Calculated properties

With DD-RSH-CAM, we obtain for Si substituting for B in Be2H4BNO3F2 [R3] (1 in 4) a calculated widest DOS gap near the Fermi level EF of 6.088 eV, a calculated gap between the highest occupied and lowest unoccupied levels of 6.088 eV, a net spin magnetic moment per cell of 1 Bohr magnetons and a highest spin magnetic moment among all atomic sites of 0.131 Bohr magnetons. In the lab, undoped Be2H4BNO3F2 (R32) shows an optical gap of 8.12 eV (UV absorption edge).